With DFT (r2SCAN), we obtain for PbMgSn3Se2Te3 in Amm2 ((001) plane strained biaxially by +0.5%) a volume of 30.3 Å³/atom.
Calculations on the Ti-Fe-Ga compound TiFeGa in I4mm with DFT (r2SCAN) (remark: doubtful) yield a volume of 14.0 Å³/atom.
With DFT-PBEsol, we obtain for Cr7Ge (chromium germanide) in Pm-3 ((111) plane strained biaxially by +2%) a volume of 11.7 Å³/atom.
Calculations on BaSrAl4Te4Se4 in C222 with DFT-PBEsol yield a volume of 30.5 Å³/atom.
Calculations on C6H11Cl3O2 in P21/c (P = 1 GPa) with DFT (LDA) yield a volume of 8.7 Å³/atom. In the lab, C6H11Cl3O2 (P21/c) at ambient pressure shows a volume of 10.42 Å³/atom (223 K, diffraction).
Calculations on Sc9Al3N2 in P-3m1 (at 4 GPa) with TM yield a volume of 17.7 Å³/atom.
With DFT (r2SCAN), we obtain for LaGa2 in P6/mmm (+1% uniaxial strain along [1-100]) a volume of 24.1 Å³/atom. In the lab, unstrained LaGa2 (P6/mmm) shows a volume of 23.72 Å³/atom (293 K, diffraction).
With PET-OMat-S (machine-learned potential), we obtain for PbCdTe2 (lead cadmium telluride) in R3m a volume of 42.2 Å³/atom.
Calculations on HfTiMo2O10 (hafnium titanium molybdenum oxide) in P-1 (+0.8% [001] uniaxial strain) with DFT-PBEsol yield a volume of 15.8 Å³/atom.
Calculations on BaLuTe2H in P4/mmm with hybrid DFT (HSE06) yield a volume of 30.0 Å³/atom.
Calculations on MgGa2SiN4 in Pmm2 with PET-OMAD-S (machine-learned potential) yield a volume of 11.1 Å³/atom.
Calculations on Pb5SnZnSe7 (lead tin zinc selenide) in R3m with GFN1-xTB (tight binding) yield a volume of 25.0 Å³/atom.
With rVV10, we obtain for C6H3I2NSe3 in P-1 (+1.5% [010] uniaxial strain) a volume of 18.1 Å³/atom.
Calculations on PbMg2Se2Te in Immm (+1.5% uniaxial strain along [001]) with DFT-PBEsol yield a volume of 25.5 Å³/atom.
Calculations on HfTa2Pt2S10 (hafnium tantalum platinum sulfide) in C2/m ((001) plane strained biaxially by +1.5%) with rev-vdW-DF2 yield a volume of 20.2 Å³/atom.
With GFN1-xTB (tight binding), we obtain for InAlPAs in P3m1 (-1.5% uniaxial strain along [1-100]) a volume of 23.4 Å³/atom.
With DFT (r2SCAN), we obtain for velikite (Cu2HgSnS4) (-1.5% [100] uniaxial strain) a volume of 21.3 Å³/atom.
With DFT (LDA), we obtain for the Ti-Ru-Al compound TiRuAl3 in P3m1 a volume of 16.4 Å³/atom.
With GFN1-xTB (tight binding), we obtain for PbBi2Te2Se2 in P2/m (-1.5% [100] uniaxial strain) a volume of 27.8 Å³/atom.
With DFT (r2SCAN), we obtain for Pb2Zn3S5 (lead zinc sulfide) in R3m (P = 3 GPa) a volume of 23.4 Å³/atom.
With DFT-PBEsol, we obtain for HfZrTiSiO8 in I-4 a volume of 10.2 Å³/atom.
Calculations on K2BaSnI6 (potassium barium tin iodide) in R3 with hybrid DFT (HSE06) yield a volume of 49.6 Å³/atom.
With MS2, we obtain for AgGa4AlSe8 (silver gallium aluminum selenide) in P-42m a volume of 25.0 Å³/atom.
Calculations on Cu3AgTiTe4 (copper silver titanium telluride) in I222 ((001) plane strained biaxially by -0.8%) with DFT (r2SCAN) yield a volume of 24.8 Å³/atom.